Calculated properties

U$_{2}$CmO$_{6}$ (space group Cc) by r²SCAN+U => Cm magnetic moment 6.45 μ_B
Np(OH)$_{2}$Cl (space group P2$_{1}$/m) by hybrid DFT (HSE06) => computed energy gap 3.65 eV
rock-salt potassium bromide (space group Fm$\bar{3}$m) by hybrid DFT (HSE06) => computed energy gap 5.68 eV [experiment: band gap 7.4 eV]
SrMnSi (space group P4/nmm) by r²SCAN+rVV10 => total magnetic moment per atom 0.00 μB per atom
V$_{6}$ZnGa$_{2}$ (space group P$\bar{1}$) by DFT (r2SCAN) => largest local spin moment inside an integration sphere 1.33 μ_B
YSc$_{2}$Sb (space group Cmcm) by r²SCAN+rVV10 => shear modulus G 39.6 GPa, Young's modulus 99.4 GPa, Poisson's ratio (μ) 0.25, theoretical density 4.82 g cm⁻³, bulk modulus 67.1 GPa, Ranganathan–Ostoja-Starzewski anisotropy index 0.30
ScI3 (space group R-3) by r²SCAN+rVV10 shifted to the HSE06 gap => index of refraction at 589 nm for light polarized perpendicular to the c-axis 2.43, RI at 589 nm (along c) 2.34
AgCrSe$_{2}$ (silver chromium diselenide) (space group R3m) by DFT (r2SCAN) => bulk modulus 71 GPa [experiment: bulk modulus 57.8 GPa (roughly, at room temperature, from ultrasonic speeds of sound)]
Sc3MnIn3Ge2 (space group P-62m) by DFT (r2SCAN) => zz component of the Ge electric-field-gradient tensor in its principal axis system -7.54 ×10²¹ V/m², EFG asymmetry parameter η at the Ge site 0.00, size of the Ge NMR quadrupolar coupling C$_{Q}$ 35.7 MHz, highest NQR transition frequency for Ge 5.96 MHz
RbLiNpS$_{3}$ (space group Cmcm) by hybrid DFT (HSE06) => computed energy gap 2.71 eV
CeAcUS6 (space group P-31c) by r²SCAN+rVV10 => U–S nearest-neighbor distance 2.61 Å, Ce–S nearest-neighbor distance 2.71 Å, Ac–S nearest-neighbor distance 3.00 Å
MgRhF5 (space group C2/c) by DFT (r2SCAN) => E$_{form}$ -2.56 eV atom⁻¹